With GGA-PBEsol, we obtain for MgZnO2 (space group R-3m, #166) a density of 5.303 g/cm³ and a mean distance to the nearest neighbour of 2.111 Å.

Calculations on Pb2ZnSTe2 (space group P3m1, #156) with GGA-PBE yield a density of 5.886 g/cm³, a mean distance to the nearest neighbour of 2.800 Å, a lattice constant a of 4.156 Å, a lattice constant c of 14.47 Å and a mean distance from the Pb site to its 4 nearest neighbours of 3.191 Å.

With r²SCAN, we obtain for wurtzite indium antimonide (ε = +1.5% along [1-100], all other strain components zero) a lowest optical phonon at the zone centre (negative if imaginary) of 32.53 cm⁻¹.

Calculations on Ti2W3CN4 (space group P3m1, #156) ((0001) plane strained biaxially by -1%) with GGA-PBEsol yield a strain normal to the (0001) plane of 0.402 %.

With PBE0, we obtain for wurtzite aluminum arsenide (space group P6_3mc, #186) ((0001) plane strained biaxially by +1.5%) a calculated band gap of 3.0 eV. Measurements on unstrained AlAs (zincblende, F-43m) find a band gap of 2.15 eV (300 K, indirect, excitonic gap, photoluminescence).

Calculations on chalcopyrite magnesium silicon phosphide (space group I-42d, #122) (-0.8% [001] uniaxial strain) with GGA-PBE yield a calculated band gap of 1.3 eV. In experiments on unstrained MgSiP2 (chalcopyrite, I-42d), the band gap is 2.03 eV.

Calculations on platinum monoboride (PtB) (space group P6_3/mmc, #194) with optB88-vdW yield a volume of 12 Å³/atom. Experimentally, it has a volume of 9.91 Å³/atom (diffraction).

With r2SCANh, we obtain for CdZnV2O7 (space group C2) a calculated band gap of 3.6 eV.

Calculations on Hf2Nb2TaC5 (space group R3m, #160) with GGA-PBEsol yield a density of 11.38 g/cm³, a mean distance to the nearest neighbour of 2.241 Å, a lattice constant a of 3.183 Å, a lattice constant c of 39.12 Å and a mean distance from the Ta site to its 6 nearest neighbours of 2.227 Å.

With HSE, we obtain for titanium dioxide (TiO2) (space group Pnma, #62) a calculated band gap of 4.7 eV. Experiment gives TiO2 (phase not stated) a band gap of 3.0 eV (298 K).

With GGA-PBE, we obtain for TaMoN (space group I-4m2, #119) (remark: doubtful: it includes the strain energy of another functional's geometry) a formation energy of -0.6 eV/atom.

Calculations on Li2MnO2F (space group Cc) (+1% biaxial strain in the (001) plane) with GGA-PBEsol yield a largest spin moment on one atom of 3.608 μB, an energy relative to the unstrained cell of 0.838 meV/atom and a mean in-plane stress, positive in tension of 2.065 GPa.

Calculations on Hg2MgSTe2 (space group Imm2, #44) (+1% [100] uniaxial strain) with GGA-PBEsol yield a lattice constant a of 4.511 Å, a lattice constant b of 4.473 Å, a lattice constant c of 18.16 Å, a density of 6.461 g/cm³, a mean distance to the nearest neighbour of 2.662 Å and a shortest distance from Hg to its first shell of neighbours of 2.623 Å.

With revPBE, we obtain for hafnium titanate (HfTiO4) (space group Pc, #7) (remark: doubtful) a hole mass (harmonic mean over directions) of 2.876 m_e.

Calculations on TlInSb2 (space group P4/mmm, #123) (in the unit cell of TlInBi2) with r²SCAN yield a calculated band gap of 0.0 eV.

Calculations on Ba2GaFeO4F2 (space group I4/mmm, #139) (in the unit cell of Ba2ScGaO4F2) with LDA yield a magnetic moment of 0.5 μB/atom.

With MACE-MPA-0 (machine-learned potential), we obtain for yttrium orthoferrite (YFeO3) (space group P6_3/mmc, #194) (remark: not the ground state) a volume of 13 Å³/atom. When YFeO3 (Pnma) is measured, the volume is 11.19 Å³/atom (diffraction).

Calculations on cubic GeTiO3 with vdW-DF-cx yield a lowest optical phonon at the zone centre (negative if imaginary) of -234.9 cm⁻¹.

Calculations on PbGe2SiS5 (space group Cm, #8) with GGA-PBE yield an electron effective mass of 0.53 m_e.

With PBE+SOC, we obtain for cubic germanium telluride a Poisson's ratio (Hill average) of 0.176, a longitudinal speed of sound in a polycrystal of 4.103 km/s, a transverse speed of sound in a polycrystal of 2.573 km/s and an elastic Debye temperature of 280.2 K. When GeTe (R3m) is measured, the Poisson's ratio is 0.27 (resonant ultrasound spectroscopy at room temperature), the longitudinal speed of sound is 3437 m/s and the transverse speed of sound is 1.8 km/s (polycrystal, resonant ultrasound spectroscopy). When GeTe (trigonal, distorted NaCl, R3m) is measured, the Debye temperature is 205 K (calorimetric, three-dimensional Debye fit, 50 K to room temperature).

With GGA-PBEsol, we obtain for Cs2Pb2Br3I3 (space group Pmmm) a calculated smallest direct gap of 1.111 eV. Experiment gives Cs2Pb2Br3I3 (alloy, Pnma) a band gap of 2.17 eV (film, 295 K, optical absorption).

Calculations on Mg2CdZnO4 (space group Pm, #6) ((001) plane strained biaxially by +1%) with GGA-PBEsol (remark: without LO-TO splitting) yield a highest zone-center phonon of 572 cm-1.

Calculations on beta-silicon nitride (pressurized to 8 GPa) with GGA-PBEsol yield a lowest optical phonon at the zone centre (negative if imaginary) of 167.2 cm⁻¹.

Calculations on hexagonal diamond (carbon) (pressurized to 6 GPa) with rSCAN yield an electron effective mass of 0.37 m_e. Measurements on C (diamond, Fd-3m) at ambient pressure find an electron mass of 0.386 m_e (single crystal, conductivity, time-resolved cyclotron resonance).